Simulation summary

DFT (r2SCAN) predicts that the In-La compound InLa (#221) (in the unit cell of ThLa) has an elastic constant C44 of 27.98 GPa, a polycrystalline Poisson's ratio ν (Hill average) of 0.277, a longitudinal sound velocity v_l (polycrystalline) of 3.023 km/s, an aggregate shear-wave velocity V_S of 1.680 km/s and a Θ_D (elastic) of 171.6 K.
SevenNet-0+D3(BJ) (machine-learned potential) gives Al₄TeSeS₂ (#160) an elastic constant C44 of 7.03 GPa and a polycrystalline Poisson's ratio ν (Hill average) of 0.287.
MACE-MPA-0 (machine-learned potential) predicts that the Zr-Al-Pb-Sn compound Zr₁₀AlPb₆Sn (#162) has an elastic constant C44 of 56.41 GPa, a polycrystalline Poisson's ratio ν (Hill average) of 0.264, a longitudinal sound velocity v_l (polycrystalline) of 4.513 km/s, an aggregate shear-wave velocity V_S of 2.555 km/s and a Θ_D (elastic) of 297.6 K.
MACE-MPA-0 (machine-learned potential) gives barium gold selenide (BaAu₂Se₄) (#88) (remark: doubtful: it relaxed to a cell whose proportions differ from the given one's by over 8%) an elastic constant C44 of 7.69 GPa, a polycrystalline Poisson's ratio ν (Hill average) of 0.408, a longitudinal sound velocity v_l (polycrystalline) of 2.615 km/s, an aggregate shear-wave velocity V_S of 1.031 km/s and a Θ_D (elastic) of 112.6 K.
PET-OMat-S (machine-learned potential) gives Pb₂CGe (#160) an elastic constant C44 of 17.99 GPa.
SevenNet-l3i5 (machine-learned potential) predicts that In3As2Sb (P3m1) has an elastic constant C44 of 15.58 GPa, a polycrystalline Poisson's ratio ν (Hill average) of 0.324, a calculated Vickers hardness (empirical relation) of 2.606 GPa, a longitudinal sound velocity v_l (polycrystalline) of 3.523 km/s, an aggregate shear-wave velocity V_S of 1.799 km/s and a Θ_D (elastic) of 189.1 K.
SevenNet-l3i5 (machine-learned potential) gives mercury gallium aluminum oxide (Hg₂GaAlO₄) (#164) an elastic constant C44 of 10.36 GPa.
SevenNet-0 (machine-learned potential) gives lead strontium hafnium oxide (PbSrHf₂O₆) (#123) an elastic constant C44 of 71.32 GPa, a polycrystalline Poisson's ratio ν (Hill average) of 0.278, a longitudinal sound velocity v_l (polycrystalline) of 5.709 km/s, an aggregate shear-wave velocity V_S of 3.168 km/s and a Θ_D (elastic) of 433.2 K.
Experiment gives As (R-3m) a Debye temperature of 282 K (compiled low-temperature limit). DFT-PBE gives As (#221) an elastic constant C44 of 24.17 GPa, a polycrystalline Poisson's ratio ν (Hill average) of 0.290, a longitudinal sound velocity v_l (polycrystalline) of 4.654 km/s, an aggregate shear-wave velocity V_S of 2.531 km/s and a Θ_D (elastic) of 307.9 K.
PET-OMat-S (machine-learned potential) gives mercury beryllium sulfide (HgBeS₂) (#156) an elastic constant C44 of 30.45 GPa.
Measurements on Cu (Fm-3m) find a C44 of 75.4 GPa (single crystal, 298 K, adiabatic), a Poisson's ratio of 0.35 (fcc), a longitudinal speed of sound of 5 km/s (298 K), a transverse speed of sound of 2.26 km/s (mean value) and a Debye temperature of 340 K (approximate). optB88-vdW predicts that Cu (#225) has an elastic constant C44 of 86.22 GPa, a polycrystalline Poisson's ratio ν (Hill average) of 0.342, a longitudinal sound velocity v_l (polycrystalline) of 5.030 km/s, an aggregate shear-wave velocity V_S of 2.464 km/s and a Θ_D (elastic) of 362.2 K.
DFT (r2SCAN) gives hafnium nickel germanide (HfNiGe) (#216) an elastic constant C44 of 96.28 GPa.